First-principles data

Q: What does MACE-MPA-0+D3(BJ) (machine-learned potential) give for Ga4Al4N7P (space group Cm, #8) (+1.2% equibiaxial strain in (010))?
A: The strain energy is 3.269 meV/atom and the mean biaxial stress (tension positive) is 3.616 GPa.

Q: What does PBEsol give for Pb2FeTaO6 (space group P4/mmm) (+2.4% biaxial strain in the (001) plane) (remark: not the ground state)?
A: The a-axis length is 4.038 Å, the length of lattice vector c is 7.796 Å, the crystal density is 9.762 g/cm3, the ⟨d_NN⟩ is 2.112 Å, the minimum first-shell coordination distance d_min of Pb is 2.630 Å and the longest Pb bond length in the first coordination shell is 2.996 Å.

Task: estimate the LDA result for InGa2PAs2 (space group Imm2) (-3% biaxial strain in the (001) plane).
Answer: electron effective mass m* 0.04 m_0

Task: estimate the PBE+U result for Rb2Mn3SnO9 (space group P63/m, #176).
Answer: total magnetic moment per atom 0.6 μB per atom

Q: What does PBEsol give for ordered Ga0.5Al0.5P0.25Sb0.75 (space group Pm, #6)?
A: The lowest optical-branch frequency at the BZ center (negative for an imaginary mode) is 38.14 cm^-1.

Task: estimate the HSE06@PBE result for zinc-blende ZnS (uniaxial ε_[111] = +2%, ε_⊥ = 0).
Answer: calculated direct gap E_g,dir 3.249 eV
When unstrained ZnS (zinc blende, F-43m) is measured, the band gap is 3.68 eV (direct, bulk).

Task: estimate the r2SCAN result for ordered Sc0.6Ga0.2Al0.2N (space group I4mm, #107) (+0.75% equibiaxial strain in (001)).
Answer: calculated bandgap energy 0.8 eV

Task: estimate the PBEsol result for ordered ScIn0.5Ga0.5O3 (space group R3, #146) (-3.6% equibiaxial strain in (0001)).
Answer: ε_⊥ (normal to the (0001) plane) 3.666 %

Task: estimate the LDA result for ordered ZnSn0.5Ge0.5O3 (space group R3, #146).
Answer: a-axis length 5.101 Å, length of lattice vector c 13.63 Å, crystal density 6.778 g/cm3 and ⟨d_NN⟩ 1.932 Å

Task: estimate the PBE result for cubic lead titanate (space group Pm-3m, #221) (optimized from Pm-3m input geometry).
Answer: ΔE_f -2.3 eV atom⁻¹
In experiments on PbTiO3 (distorted CaTiO3 type, P4mm), the formation enthalpy is -286.5 kcal/mol (298 K).

Q: What does rVV10 give for zinc germanium nitride (ZnGeN2) (space group P-6m2, #187) (remark: without LO-TO splitting)?
A: The highest optical phonon frequency at Γ is 613 cm^-1.
In the lab, ZnGeN2 (Pna21) shows a highest zone-centre phonon of 785.9 cm⁻¹ (single crystal, polarized micro-Raman).

Q: What does LDA give for WMoS2Se2 (space group P-6m2)?
A: The electron effective mass m* is 0.49 m_0.